First-principles data

compound & symmetry & system & functional & remark & result & measured \\
\hline
Al3PAs2 & Cc & - & PET-OMat-S (machine-learned potential) & - & shear modulus (Hill average) 41.53 GPa; Young's modulus (Hill average) 104.5 GPa; highest zone-centre vibration of the computed cell 408.6 cm⁻¹; energy relative to the Imm2 order -0.558 meV/atom; Poisson's ratio (Hill average) 0.258; Vickers hardness (empirical estimate) 6.271 GPa & - \\
AgCu$_3$Ni$_2$Sn$_2$ & Amm2, #38 & (010) biaxial strain, ε = +3% & DFT-PBE & - & longest distance from Sn to its first shell of neighbours 2.937 Å; strain normal to the (010) plane -2.988 % & - \\
GeSi$_5$ & Imm2, #44 & at 6 GPa & GFN1-xTB (tight binding) & - & lowest optical phonon at the zone centre (negative if imaginary) 88.33 cm⁻¹ & - \\
YScBN$_3$ & P3m1, #156 & - & DFT-r2SCAN & - & volume 10.5 Å³ per atom & - \\
SrZrPd2Bi2 & R3m & +0.5% uniaxial strain along [1-100] & PET-OMAD-S (machine-learned potential) & - & energy relative to the unstrained cell 0.185 meV/atom; uniaxial stress, positive in tension 0.467 GPa & - \\
HfWN$_2$ & P-6m2, #187 & - & DFT-PBEsol & - & lowest optical phonon at the zone centre (negative if imaginary) 101.0 cm⁻¹ & - \\
CoPdSi$_4$ & R-3m, #166 & uniaxial [0001] strain of -3%, laterally clamped & DFT-r2SCAN & doubtful: the average over energy may be far from the value at the Fermi level itself, and can even change the other way & density of states within about 0.4 eV of the Fermi level 0.194 states/eV per atom & - \\
Ni & Fm-3m & - & rSCAN & - & volume 10.5 Å³ per atom & volume = 10.94 Å³/atom (293 K, diffraction) \\
2H-copper gallium oxide & - & +2% biaxial strain parallel to (0001), zero out-of-plane strain & DFT-r2SCAN & - & energy relative to the unstrained cell 9.150 meV/atom; mean in-plane stress, positive in tension 6.439 GPa & - \\
FeCoB$_2$ & Pmn2$_1$, #31 & - & RPBE & - & theoretical band gap 0.00 eV & - \\
SiSn & P63mc & at 2 GPa & GFN1-xTB (tight binding) & - & enthalpy relative to the I-4m2 structure 400.6 meV/atom & - \\
HfCoNiSi$_2$ & I-4m2, #119 & uniaxial strain ∥ [110]: +1% & DFT-PBEsol & - & mean transverse strain -0.259 % & - \\